Calculated properties

Formula  Space group  Method  Remark  Result  measured
K2SnCl4·H2O  Pnma  r2SCAN  -  gap slope with pressure -110 meV/GPa; computed gap slope with log volume 1.39 eV; hydrostatic bulk modulus 12.6 GPa  -
BaMn6O12  C2/m  r2SCAN+U  -  gap slope with pressure 0.0 meV/GPa; computed gap slope with log volume 0.00 eV; log moment slope with log volume 0.32; hydrostatic bulk modulus 134 GPa  -
C2H5CuINS  P31c  r2SCAN+rVV10  -  gap slope with pressure -107 meV/GPa; computed gap slope with log volume 1.87 eV; computed least direct gap slope with log volume 1.87 eV; hydrostatic bulk modulus 17.4 GPa  -
Ag2MgSnSe4  I-4  r2SCAN+rVV10  -  gap slope with pressure 25.3 meV/GPa; computed gap slope with log volume -1.31 eV; computed least direct gap slope with log volume -1.31 eV; hydrostatic bulk modulus 51.7 GPa  -
BaC2O4·2H2O  P21/c  r2SCAN+rVV10  -  gap slope with pressure -31.3 meV/GPa; computed gap slope with log volume 1.34 eV; computed least direct gap slope with log volume 1.18 eV; hydrostatic bulk modulus 42.8 GPa  -
Sr2SnO4  P42/ncm  r2SCAN  -  gap slope with pressure 70.8 meV/GPa; computed gap slope with log volume -8.66 eV; computed least direct gap slope with log volume -8.66 eV; hydrostatic bulk modulus 122 GPa  Sr2SnO4 (I4/mmm): bulk modulus = 122 GPa (powder, synchrotron XRD in a diamond anvil cell)
CsNaCdS2  I-4m2  r2SCAN+rVV10  -  gap slope with pressure 47.4 meV/GPa; computed gap slope with log volume -1.23 eV; computed least direct gap slope with log volume -1.23 eV; hydrostatic bulk modulus 26.0 GPa  -
α-MnTe  P63/mmc  r2SCAN+rVV10  -  gap slope with pressure -78.0 meV/GPa; computed gap slope with log volume 4.40 eV; computed least direct gap slope with log volume 2.56 eV; log moment slope with log volume 0.26; hydrostatic bulk modulus 56.5 GPa  bulk modulus = 54 GPa
KAgF4  I4/mcm  r2SCAN  -  gap slope with pressure -36.0 meV/GPa; computed gap slope with log volume 1.00 eV; computed least direct gap slope with log volume 0.52 eV; hydrostatic bulk modulus 27.7 GPa  -
ordered Cd0.5Zn0.5Te  P-4m2  r2SCAN+rVV10  -  gap slope with pressure 80.1 meV/GPa; computed gap slope with log volume -3.78 eV; computed least direct gap slope with log volume -3.78 eV; hydrostatic bulk modulus 47.2 GPa  -
La2BiAs3  Imm2  r2SCAN+rVV10  -  gap slope with pressure -31.7 meV/GPa; computed gap slope with log volume 2.05 eV; computed least direct gap slope with log volume 2.08 eV; hydrostatic bulk modulus 64.6 GPa  -
LaHfSbO6  P312  r2SCAN  -  gap slope with pressure 30.7 meV/GPa; computed gap slope with log volume -4.05 eV; computed least direct gap slope with log volume -3.05 eV; hydrostatic bulk modulus 132 GPa  -
Cs2PO3F  Pnma  r2SCAN  -  gap slope with pressure 189 meV/GPa; computed gap slope with log volume -4.96 eV; computed least direct gap slope with log volume -4.96 eV; hydrostatic bulk modulus 26.3 GPa  -
orthorhombic HoCoO3  -  r2SCAN+U  4f levels left out  gap slope with pressure 5.1 meV/GPa; computed gap slope with log volume -1.14 eV; computed least direct gap slope with log volume -0.72 eV; hydrostatic bulk modulus 227 GPa  -
MnFe3Sn2(PO4)6  R3  r2SCAN+U  -  gap slope with pressure 12.9 meV/GPa; computed gap slope with log volume -1.71 eV; log moment slope with log volume 0.01; hydrostatic bulk modulus 132 GPa  -
La3CF5  C2/c  r2SCAN  -  gap slope with pressure 1.8 meV/GPa; computed gap slope with log volume -0.15 eV; computed least direct gap slope with log volume -0.15 eV; hydrostatic bulk modulus 86.2 GPa  -
ZnAl2Te4  Fd-3m  r2SCAN+rVV10  -  gap slope with pressure -13.6 meV/GPa; computed gap slope with log volume 0.78 eV; computed least direct gap slope with log volume 0.69 eV; hydrostatic bulk modulus 57.5 GPa  -
MoO3  P4/nmm  r2SCAN  -  gap slope with pressure 5.9 meV/GPa; computed gap slope with log volume -0.47 eV; computed least direct gap slope with log volume -0.47 eV; hydrostatic bulk modulus 79.5 GPa  -
LiTlBr4  I-4  r2SCAN+rVV10  -  gap slope with pressure -199 meV/GPa; computed gap slope with log volume 2.32 eV; computed least direct gap slope with log volume 2.32 eV; hydrostatic bulk modulus 11.7 GPa  -
LiScO2  I41/amd  r2SCAN  -  gap slope with pressure -8.4 meV/GPa; computed gap slope with log volume 0.96 eV; computed least direct gap slope with log volume 1.33 eV; hydrostatic bulk modulus 114 GPa  -
Li2In2GeS6  Cc  r2SCAN  -  gap slope with pressure -43.4 meV/GPa; computed gap slope with log volume 1.25 eV; computed least direct gap slope with log volume 1.25 eV; hydrostatic bulk modulus 28.7 GPa  -
Ba6PtO5  C2/m  r2SCAN  -  gap slope with pressure -29.1 meV/GPa; computed gap slope with log volume 1.88 eV; computed least direct gap slope with log volume 1.76 eV; hydrostatic bulk modulus 64.4 GPa  -
La6MgGe2Se14  P3  r2SCAN+rVV10  -  gap slope with pressure -36.2 meV/GPa; computed gap slope with log volume 2.07 eV; computed least direct gap slope with log volume 1.29 eV; hydrostatic bulk modulus 57.3 GPa  -
CaMnTeO6  P312  r2SCAN+U  -  gap slope with pressure 22.7 meV/GPa; computed gap slope with log volume -2.41 eV; computed least direct gap slope with log volume -2.42 eV; log moment slope with log volume 0.25; hydrostatic bulk modulus 106 GPa  -
moganite (SiO2)  C2/c  r2SCAN  -  gap slope with pressure 134 meV/GPa; computed gap slope with log volume -3.36 eV; computed least direct gap slope with log volume -2.03 eV; hydrostatic bulk modulus 25.0 GPa  SiO2 (amorphous): bulk modulus = 37.8 GPa (298 K)
Sc3O3(PO4)  R3m  r2SCAN  -  gap slope with pressure 29.2 meV/GPa; computed gap slope with log volume -3.53 eV; computed least direct gap slope with log volume -4.08 eV; hydrostatic bulk modulus 121 GPa  -
TlBaPS4  P21/m  r2SCAN+rVV10  -  gap slope with pressure -96.5 meV/GPa; computed gap slope with log volume 2.01 eV; computed least direct gap slope with log volume 1.65 eV; hydrostatic bulk modulus 20.9 GPa  -
jervisite (NaScSi2O6)  -  r2SCAN  -  gap slope with pressure 33.8 meV/GPa; computed gap slope with log volume -3.71 eV; computed least direct gap slope with log volume -3.68 eV; hydrostatic bulk modulus 110 GPa  -
C8H6Br2CdN4  Cmcm  r2SCAN+rVV10  -  gap slope with pressure -91.8 meV/GPa; computed gap slope with log volume 1.91 eV; computed least direct gap slope with log volume 1.91 eV; hydrostatic bulk modulus 20.8 GPa  -
C6H6Cl2KNO3S  P21/c  r2SCAN+rVV10  -  gap slope with pressure -23.1 meV/GPa; computed gap slope with log volume 0.36 eV; computed least direct gap slope with log volume -0.05 eV; hydrostatic bulk modulus 15.6 GPa  -
BaFe4InO7  P21  r2SCAN+U  -  gap slope with pressure 22.8 meV/GPa; computed gap slope with log volume -2.77 eV; computed least direct gap slope with log volume -2.79 eV; log moment slope with log volume 0.13; hydrostatic bulk modulus 121 GPa  -
TlBr2  Pnna  r2SCAN+rVV10  -  gap slope with pressure -259 meV/GPa; computed gap slope with log volume 4.11 eV; computed least direct gap slope with log volume 4.11 eV; hydrostatic bulk modulus 15.8 GPa  -